DFT results

With DFT-r2SCAN, we obtain for MnO2 [P4_2nm] (+1.5% biaxial strain in the (001) plane) a max. atomic spin moment ms of 2.705 Bohr magnetons, a strain energy of 5.072 meV atom⁻¹ and a mean in-plane stress (negative in compression) of 6.195 GPa. Experiment gives unstrained MnO2 (P42/mnm) an ordered moment of 2.34 μB (for Mn).